orthorhombic CuGeO₃; r2SCANh; formation energy -1.4 eV per atom
scheelite-type MoCaO₄ in I4₁/a; vdW-DF2; formation energy -2.9 eV per atom; vs observed: formation enthalpy = -372.3 kcal/mol, or -2.691 eV/atom (298 K)
Hg₃AsS₄Br in P6₃mc; r2SCAN, corrected for spin-orbit coupling; formation energy -0.3 eV per atom
sodium chloride NaCl; r2SCAN meta-GGA; formation energy -2.1 eV per atom; vs observed: formation enthalpy = -411 kJ/mol (298 K, thermochemical table)
antifluorite Na₂Te; r2SCAN0; formation energy -1.2 eV per atom; vs observed: formation enthalpy = -82 kcal/mol (CaF2 type, 298 K)
rock-salt LaSb in Fm-3m; BLYP; formation energy -1.3 eV per atom; vs observed: formation enthalpy = -261.1 kJ/mol (300 K, direct-reaction isoperibol calorimetry)
potassium tin sulfide K₂Sn₂S₅ in C2/c; rev-vdW-DF2; formation energy -0.8 eV per atom
cubic BAs in F-43m; AM05; formation energy 0.0 eV per atom
perovskite TiYO₃ in Pnma; r2SCAN+U; formation energy -3.6 eV per atom
chromium boride Cr₃B₄ in Immm; r2SCANh; formation energy -0.3 eV per atom; vs observed: formation enthalpy = -281.2 kJ/mol (orthorhombic, 298 K)
lanthanum boride LaB₆ in Pm-3m; LAK; formation energy -0.6 eV per atom; vs observed: formation enthalpy = -400 kJ/mol (cubic hexaboride)
zinc tungsten oxide ZnWO₄ in P2/c, r²SCAN-relaxed geometry; RPA; formation energy -2.1 eV per atom; vs observed: formation enthalpy = -1230.9 kJ/mol (monoclinic, 298 K)